DFT results

- orthorhombic Al2 Cd1 N4 Si1 (Cmc21): HSE06 enthalpy of formation -0.96 eV/atom
- cubic Ga16 Pt16 Ta15 Ti1 (I-43m): PBEsol enthalpy of formation -0.59 eV/atom
- W9FeAl (R3m): r2SCAN enthalpy of formation 0.05 eV/atom
- cubic La3 Mg1 O1 (Pm-3m): r²SCAN+rVV10 enthalpy of formation -1.34 eV/atom
- orthorhombic nickel(IV) oxide (Pnnm): r²SCAN+rVV10 enthalpy of formation -0.86 eV/atom
- monoclinic Bi1 Ni14 O56 Tl1 Y16 (C2/m): r²SCAN+U enthalpy of formation -2.22 eV/atom
- wurtzite lithium fluoride (P63mc): r2SCAN enthalpy of formation -3.14 eV/atom; vs lab value: LiF (Fm-3m): formation enthalpy -616.9 kJ/mol (298 K, NIST-JANAF thermochemical tables)
- tetragonal La4 Sb2 Sn1 (I-42d): r2SCAN enthalpy of formation -1.20 eV/atom
- triclinic Ca1 F2 La1 O4 Ta1 (P-1): r2SCAN enthalpy of formation -3.73 eV/atom
- KBiO2 (C2/c): HSEsol enthalpy of formation -1.37 eV/atom
- monoclinic N1 O27 S1 Ta7 Zn8 (Pm): r²SCANh enthalpy of formation -2.31 eV/atom
- Hf8HgGa2C4Bi4 (Pmm2): r²SCAN+rVV10 enthalpy of formation -0.68 eV/atom
- trigonal Au3 Sc1 Zn2 (P-3m1): r2SCAN enthalpy of formation -0.50 eV/atom
- rhombohedral Hf1 Na2 Te3 (R-3): r²SCAN+rVV10 enthalpy of formation -1.09 eV/atom
- hexagonal Ge3 Lu3 Y2 (P63/mcm): r2SCAN enthalpy of formation -0.87 eV/atom
- hexagonal Au1 Ba1 Cu1 (P63/mmc): r²SCAN+rVV10 enthalpy of formation -0.43 eV/atom
- monoclinic Ba3 Ge13 Sr4 (P21/m): r2SCAN enthalpy of formation -0.56 eV/atom
- trigonal C3 N12 Sc8 (P-31m): HSEsol enthalpy of formation -1.46 eV/atom
- brucite-type nickel dihydroxide: r²SCAN+U+rVV10 enthalpy of formation -1.16 eV/atom; vs lab value: formation enthalpy -529.7 kJ/mol (298 K)
- BaBi2Ru8O24 (Cm): r²SCAN+rVV10 enthalpy of formation -1.27 eV/atom
- Ba4Sc2Hf2O11 (Ima2): r2SCAN enthalpy of formation -3.52 eV/atom
- hexagonal Cu1 Ir3 (P63/mmc), no spin: r2SCAN enthalpy of formation 0.21 eV/atom
- tetragonal Ba5 Nb16 O25 (I4/mmm): r2SCAN enthalpy of formation -2.66 eV/atom
- rhombohedral Al1 In1 O3 (R-3): r2SCAN enthalpy of formation -2.52 eV/atom
- tetragonal In1 Pt3 (I4/mmm), no spin: r2SCAN enthalpy of formation -0.36 eV/atom
- trigonal In2 Mg9 O12 (P-3m1): r2SCAN enthalpy of formation -2.68 eV/atom
- monoclinic Ba3 O7 Si2 (P21/c): r2SCAN enthalpy of formation -3.23 eV/atom
- orthorhombic Bi1 S1 Sb1 Se2 (Pnma): HSE06+D3 enthalpy of formation -0.35 eV/atom
- monoclinic sodium metastannate (C2/c): r2SCAN enthalpy of formation -1.93 eV/atom; vs lab value: Na2SnO3 (phase not stated): formation enthalpy -276 kcal/mol (298 K)
- trigonal Ca1 Mg2 Se3 (P-3m1): r²SCAN+rVV10 enthalpy of formation -1.74 eV/atom
- rhombohedral Al8 C7 Ti1 (R-3m): r2SCAN enthalpy of formation -0.28 eV/atom
- cubic Fe1 Os1 (Pm-3m): r2SCAN enthalpy of formation 0.13 eV/atom